Crystal  Symmetry  System  Theory  Remark  Result  expt.
NSn2Th(1 0 3) surface  #129  -  r²SCAN  -  E_vac − EF 3.4 eV  -
O6Ti3Y  #206  -  r²SCAN+U  -  maximum on-site magnetic moment 0.69 μ_B; Js 0.00 T; energy change from FM to the most stable non-FM ordering -25 meV per magnetic atom  -
Ag2O3Ti  #185  -  r²SCAN+U  -  calculated electronic band gap 1.4 eV  -
Ca2TeBr2  R3m  -  HSE06+D3  -  high-frequency dielectric constant ε∞ 3.96; frequency of the softest optical mode at the Brillouin-zone center 21 1/cm; highest Γ-point phonon frequency including LO–TO splitting 253 1/cm  -
C2OSiTi4  #194  -  r²SCAN  -  net magnetic moment μ 0.0 Bohr magnetons per atom  -
Li4MgN20Zr15  #83  -  r²SCAN  -  net magnetic moment μ 0.0 Bohr magnetons per atom  -
GeRu4SnZr2  #166  -  r²SCAN  -  mass per unit volume 10.13 g/cm³; energy above the convex hull of competing phases 11 meV/atom; cohesive energy of the solid 6.11 eV per atom  -
NiAg5Al2  P4/mmm  (103) surface, no spin  r²SCAN  -  surface energy γ 1.1 J/m^2  -
BiLaO4  #15  -  r²SCAN  -  ε∞ (r2SCAN) 5.43  -
CuLuO3  #57  -  r²SCAN+U  -  incompressibility 153 GPa  -
Cd3SSe2  #9  -  Boltzmann equation in r²SCAN+rVV10  -  ratio of maximum to minimum directional lattice thermal conductivity at 300 K from the Boltzmann transport equation with the r2SCAN functional 1.20; lattice contribution to the thermal conductivity along the least conducting axis at 300 K, calculated by solving the BTE with the r²SCAN functional 4.40 W m⁻¹ K⁻¹; r2SCAN Boltzmann-equation mean phonon linewidth relative to frequency at 300 K 2.29 %; orientation-averaged phonon thermal conductivity at 300 K from r²SCAN Boltzmann transport calculations 4.91 W m⁻¹ K⁻¹  -
C2Mg5N10Sn3  #166  -  r²SCAN  -  incompressibility 154 GPa  -
BiCr2GdO6(0 1 0) surface  #26  -  r²SCAN  -  surface energy γ 1.4 J/m^2  -
Co2Mn3Ni  #164  -  r²SCAN  -  mass per unit volume 8.01 g/cm³; energy above the convex hull of competing phases 37 meV/atom; cohesive energy of the solid 4.17 eV per atom; total density of states (TDOS) at EF 0.73 per eV per atom  -
F10Mn2V3  #12  temperature: 300  r²SCAN+U  without scattering by spins  r2SCAN+U Boltzmann-transport lattice thermal conductivity κl along the highest-κ direction at 300 K 8.90 W m⁻¹ K⁻¹; orientation-averaged κph at 300 K with all elements monoisotopic (Boltzmann transport, r2SCAN with a Hubbard U correction) 5.65 W m⁻¹ K⁻¹; lattice thermal conductivity along the a axis at 300 K from the Boltzmann transport equation with r2SCAN+U 4.09 W m⁻¹ K⁻¹; b-axis lattice thermal conductivity κl at T = 300 K from Boltzmann transport theory at the r²SCAN+U level 8.90 W m⁻¹ K⁻¹; κL along c at 300 K (r2SCAN+U, phonon BTE) 4.12 W m⁻¹ K⁻¹  -
Cu2Mg  #194  -  r²SCAN, for the best-conducting or the mean polarisation  -  lowest plasmon energy for the most conductive or the average polarisation 11.10 eV  -
As2La4O4S5  #1  -  DD-RSH-CAM with spin-orbit coupling  -  calculated Eg^dir − Eg (DD-RSH-CAM) 0.03 eV  -
Mg2N3Ta  #36  -  r²SCAN  -  high-frequency dielectric constant ε∞ 4.89; frequency of the softest optical mode at the Brillouin-zone center 136 1/cm; highest Γ-point phonon frequency including LO–TO splitting 873 1/cm; average frequency of the IR-active modes 446 1/cm  -
Mo5O8Sn  #14  -  r²SCAN  -  net magnetic moment μ 0.0 Bohr magnetons per atom  -
C2Ca3LaN6Ta4(01-12) surface  #166  -  r²SCAN  -  surface energy γ 1.0 J/m^2  -
ReTa3  #123  spin-orbit: if heavy  the bands' velocities (r²SCAN, with PBEsol's spin-orbit correction)  -  Drude plasma frequency from r2SCAN, SOC-corrected where applicable 6.64 eV  -
Ge2Li3Sn  #65  -  r²SCAN, for the best-conducting or the mean polarisation  -  lowest plasmon energy for the most conductive or the average polarisation 14.66 eV  -
monoclinic MoO4Zn  -  -  r²SCANh  without LO-TO splitting  highest-frequency Γ mode without LO–TO splitting 905 1/cm  highest zone-centre phonon 878 cm⁻¹ (powder, FT-Raman)
Cd3Na2O6Pb  #151  temperature: 300  r²SCAN  -  maximum directional lattice thermal conductivity at 300 K from the Boltzmann transport equation with r2SCAN 3.17 W m⁻¹ K⁻¹; isotopically pure average lattice thermal conductivity at 300 K (r2SCAN, BTE) 2.83 W m⁻¹ K⁻¹; r2SCAN BTE 4ph share of heat-carrying phonon scattering at T = 300 K 11.1 %; phonon mean free path at which the normalized cumulative κL reaches 0.5 (BTE with r2SCAN, T = 300 K) 34.6 nm; lattice thermal conductivity along the a axis at 300 K from the Boltzmann transport equation with r2SCAN 3.17 W m⁻¹ K⁻¹; r2SCAN lattice thermal conductivity κL in the b direction at 300 K from the phonon Boltzmann equation 3.17 W m⁻¹ K⁻¹  -